First-principles data

Task: estimate the GGA-PBEsol result for WSe3 (Im-3, cubic).
Answer: formation energy from the elements -0.20 eV per atom

Q: What does r2SCAN meta-GGA give for YZn2Al2 (I4/mmm, tetragonal) (remark: without LO-TO splitting)?
A: The top zone-centre optical mode is 300 cm⁻¹.

Q: What does SCAN+rVV10 give for TiIrGe (P63/mmc)?
A: The formation energy from the elements is -0.85 eV per atom.

Task: estimate the HSE06 hybrid DFT result for A15 V3Ir (+3.6% biaxial strain in the (111) plane).
Answer: lowest Γ-point phonon frequency excluding acoustic modes (imaginary reported as negative) 136.6 cm⁻¹

Task: estimate the HSE12s result for NbCr2 (I4_1/amd, tetragonal) (remark: doubtful: this method may have relaxed the cell to another structure than the given one).
Answer: density of electronic states g(E) within roughly 0.4 eV on either side of the Fermi level 0.659 states/eV per atom and highest zone-center phonon frequency of the computed cell 408.5 cm⁻¹

Task: estimate the PBEsol+DMFT result for ordered TiGe0.5Si1.5 (P4/mmm, tetragonal).
Answer: largest long-lived d-shell local moment in the paramagnetic state 0.193 μB, largest instantaneous d-shell magnetic moment 1.646 μB and quasiparticle mass renormalisation 1.129

Q: What does r2SCAN meta-GGA give for Ag2InBiCl6 (R3)?
A: The lowest Γ-point phonon frequency excluding acoustic modes (imaginary reported as negative) is 38.74 cm⁻¹, the mean clamped-ion dielectric constant is 4.161, the long-wavelength index of refraction (isotropic average) is 2.040 and the ne − no is -0.018.

Q: What does MGGAC give for Na2SnH6 (Fm-3m, cubic)?
A: The computed band gap is 1.73 eV.

Task: estimate the GGA-PBEsol result for ordered InP0.75Sb0.25 (Amm2, orthorhombic) (+0.75% biaxial strain in the (100) plane) (remark: without LO-TO splitting).
Answer: top zone-centre optical mode 300 cm⁻¹

Task: estimate the HSE06 hybrid DFT result for ZnAlSbTe (R3m) (+2% uniaxial strain along [1-100]).
Answer: computed smallest direct gap 1.903 eV

Task: estimate the rev-vdW-DF2 result for InTe (R-3m, rhombohedral) (-2.4% biaxial strain in the (0001) plane).
Answer: computed smallest direct gap 0.531 eV
Experimentally, unstrained InTe (tetragonal TlSe-type, I4/mcm) has a band gap of 0.4 eV (77 K, scanning tunnelling spectroscopy).

Task: estimate the GGA-PBEsol result for ordered In0.125Ga0.5Al0.375P (R3m, rhombohedral).
Answer: formation energy from the elements -0.43 eV per atom

Task: estimate the DFT-LDA result for MgC2 (P4_2/mnm, tetragonal).
Answer: volume 12.2 Å³/atom

Task: estimate the GGA-PBEsol result for ScNi2P2 (I4/mmm, tetragonal).
Answer: ρλ perpendicular to the c-axis 17.73 10⁻¹⁶ Ω m², out-of-plane (c-axis) ρλ product 14.26 10⁻¹⁶ Ω m², Poisson's ratio (Hill) 0.293, vL (polycrystal) 6.994 km s⁻¹, S-wave velocity of the polycrystalline material 3.787 km s⁻¹ and Debye temperature derived from elastic moduli 539.1 K

Q: What does HSE06 hybrid DFT give for GeSi5 (P3m1, trigonal) (at 1.5 GPa)?
A: The volume is 20.1 Å³/atom.

Q: What does r2SCAN meta-GGA give for Mg2Zn3STe4 (R3m) (remark: without LO-TO splitting)?
A: The top zone-centre optical mode is 316 cm⁻¹.

Task: estimate the DFT-LDA result for Ni3In (Pm-3m, cubic) (-1.2% uniaxial strain along [001]).
Answer: density of electronic states g(E) within roughly 0.2 eV on either side of the Fermi level 1.162 states/eV per atom, mean Fermi speed 2.141 10⁵ m/s, spin polarization near the Fermi level -39.45 % and largest local magnetic moment (spin contribution) 0.227 μB

Task: estimate the evGW0@r²SCAN result for tetragonal PbTiO3 (-1% biaxial strain in the (110) plane).
Answer: computed smallest direct gap 4.080 eV

Task: estimate the MACE-MPA-0 (machine-learned potential) result for MoCrN (P4/nmm, tetragonal) (remark: without LO-TO splitting).
Answer: top zone-centre optical mode 518 cm⁻¹

Q: What does r²SCAN+rVV10 give for ZrGeS3Te (P3m1, trigonal) (remark: without LO-TO splitting)?
A: The top zone-centre optical mode is 359 cm⁻¹.

Task: estimate the PET-OMAD-S (machine-learned potential) result for Tl2Se5 (I4/m, tetragonal).
Answer: volume 27.8 Å³/atom

Task: estimate the optB88-vdW result for ordered PbSe0.2Te0.8 (C2/m, monoclinic) (remark: doubtful: it includes the strain energy of another functional's geometry).
Answer: formation energy from the elements -0.46 eV per atom

Task: estimate the r²SCAN+SOC result for AgRhPt2Al4 (P4mm, tetragonal).
Answer: density of electronic states g(E) within roughly 0.2 eV on either side of the Fermi level 0.330 states/eV per atom

Task: estimate the HSE06 hybrid DFT result for Ta3Ir (Pm-3n, cubic).
Answer: formation energy from the elements -0.61 eV per atom

Task: estimate the GGA-PBEsol result for Ti2VAu (Ama2, orthorhombic).
Answer: volume 15.2 Å³/atom

Task: estimate the MS1 result for Hg3STe2 (Imm2, orthorhombic).
Answer: formation energy from the elements -0.19 eV per atom

Q: What does B3LYP give for CuInSiTe4 (I-4, tetragonal)?
A: The volume is 34.2 Å³/atom.

Q: What does GGA-PBEsol give for Na2CdO2 (I4/mmm, tetragonal)?
A: The B0 is 47 GPa.

Q: What does GGA-PBEsol give for Ga4N2AsSb (Pmm2)?
A: The density of electronic states g(E) within roughly 0.4 eV on either side of the Fermi level is 0.184 states/eV per atom and the highest zone-center phonon frequency of the computed cell is 591.6 cm⁻¹.

Q: What does mBEEF give for Ba2Cu2CoO2Se2 (I4/mmm)?
A: The magnetic moment is 0.24 μ_B/atom.

Task: estimate the GGA-PBEsol result for NbTi3C2N2 (I4/mmm, tetragonal) (on the lattice of HfTi3C2N2).
Answer: density of electronic states g(E) within roughly 0.2 eV on either side of the Fermi level 0.359 states/eV per atom

Q: What does GGA-PBEsol give for Al2Y (I4/mmm) (on the lattice of Mg2Y)?
A: The ρλ perpendicular to the c-axis is 8.758 10⁻¹⁶ Ω m² and the out-of-plane (c-axis) ρλ product is 12.45 10⁻¹⁶ Ω m².